Calculated properties

With r²SCAN, we obtain for Cd2TiSnO6 (R3) (-1.6% biaxial strain in the (0001) plane) an average in-plane stress (σxx + σyy)/2 (tensile > 0) of -5.244 GPa.

Calculations on GeSi2N4 (Cc) (-2% uniaxial strain along [001]) with PBEsol yield a computed bandgap of 3.4 eV.

When AgCl (Fm-3m) is measured, the volume is 21.33 Å³/atom (diffraction). Calculations on rock-salt AgCl (Fm-3m) with r²SCAN yield a cell volume per atom of 21 Å³/atom.

Experimentally, MgGeO3 (R-3) has a highest zone-centre phonon of 719 cm⁻¹ (powder, 293 K, Raman spectroscopy). Calculations on MgGeO3 (P4mm, no. 99) with PBE+D3(BJ) (remark: without LO-TO splitting) yield a highest phonon wavenumber at q = 0 (without LO–TO splitting) of 754 cm^-1.

In the lab, unstrained Mg2SiO4 (forsterite, Pnma) shows a band gap of 8.7 eV (300 K, normal-incidence specular reflectance). With PBEsol, we obtain for spinel Mg2SiO4 (strained +5.4% in shear between [001] and [110]) a computed bandgap of 4.4 eV.

Calculations on a sheet of VSe2 (-1% biaxial strain in its plane) with PBE yield an ionization energy of 5.5 eV.

Calculations on TaSi5C2Ge4 (Pm, no. 6) with optB88-vdW (remark: doubtful) yield a density of states within about 0.4 eV of the Fermi energy of 0.265 states/eV per atom.

Calculations on CsRbTiCl6 (F-43m) with PBE yield a ρ_calc of 2.821 g/cm3, a mean nearest-neighbor separation of 2.659 Å, a lattice parameter a of 10.41 Å and an average distance from the Ti site to its 6 nearest neighbors of 2.365 Å.

With PBE, we obtain for ordered Sn0.5Si0.5C (P63mc, no. 186) a hole effective mass (harmonic mean over directions) of 0.470 m0, a Voigt–Reuss–Hill shear modulus of 113.8 GPa, a Hill-averaged Young's modulus of 275.4 GPa, an elastic stiffness c11 of 320.3 GPa and an elastic stiffness c12 of 85.01 GPa.

With PW91, we obtain for TaZn2 (Cmmm) (+1.6% uniaxial strain along [001]) a density of states within about 0.2 eV of the Fermi energy of 0.284 states/eV per atom.

With PBEsol, we obtain for chalcopyrite CuBS2 ((001) biaxial strain, ε = +1%) (remark: doubtful) an average in-plane stress (σxx + σyy)/2 (tensile > 0) of 1.587 GPa.

Calculations on PtMgO2 (R-3m, no. 166) with PBEsol yield an E_f of -1.5 eV atom⁻¹.

In experiments on unstrained KSrCO3F (P-6m2), the optical gap is 6.36 eV (single crystal, UV transmission cut-off wavelength). With HSE06@PBE, we obtain for KSrCO3F (P-6m2, no. 187) ((0001) biaxial strain, ε = +2%) a computed bandgap of 5.7 eV.

Calculations on Ga3AlN4 (Pm) with PBEsol yield a conduction-band effective mass of 0.21 m0.

With LDA, we obtain for InAl5N6 (P3m1) (-0.8% biaxial strain in the (0001) plane) a lattice parameter a of 3.126 Å, a c-axis length of 15.42 Å, a ρ_calc of 4.247 g/cm3, a mean nearest-neighbor separation of 1.892 Å, a minimum distance from Al to its nearest neighbors of 1.861 Å and a longest Al–neighbour distance in the first coordination sphere of 1.899 Å.

Calculations on PtZnO2 (P4/nmm) (-2.25% biaxial strain in the (001) plane) with SCAN (remark: doubtful) yield a hole effective mass (harmonic mean over directions) of 0.556 m0.

With r²SCAN, we obtain for Mg3FeB8 (Cmmm, no. 65) a density of states within about 0.4 eV of the Fermi energy of 0.266 states/eV per atom, a spin polarization ratio near the Fermi energy of -12.79 % and a largest atomic spin magnetic moment of 2.962 μB.

Calculations on In2PBr (R3m) with PET-OMAD-S+D3(BJ) (machine-learned potential) yield a bulk modulus of 27 GPa.

Calculations on LiBaP (P-62m, no. 189) with PBE yield a hole effective mass (harmonic mean over directions) of 0.309 m0.

Calculations on Ge3C (P-4m2) with GFN1-xTB (tight binding) yield a cell volume per atom of 18 Å³/atom.

Experimentally, LuTaO4 (phase not stated) has a density of 9.75 g/cm³. With PBEsol, we obtain for LuTaO4 (P-4m2, no. 115) a lattice parameter a of 3.528 Å, a ρ_calc of 10.72 g/cm3 and a minimum distance from O to its nearest neighbors of 2.011 Å.

With PET-OMat-S (machine-learned potential), we obtain for La2TiGaO6 (P4/mmm, no. 123) an elastic stiffness c44 of 57.47 GPa, a ν_VRH of 0.316, a longitudinal sound velocity vl (polycrystalline) of 6.390 km s⁻¹, a transverse acoustic velocity vT in polycrystalline form of 3.317 km s⁻¹ and a Debye temperature from elastic wave velocities of 479.7 K.

Experimentally, Si3N4 (P31c) has an optical gap of 5.6 eV (powder, diffuse reflectance edge). With HSE06@PBE, we obtain for alpha-Si3N4 (P31c, no. 159) a computed bandgap of 6.1 eV.

Calculations on Gd3EuB24 (P4/mmm) with PBE+U yield an E_f of -0.4 eV atom⁻¹.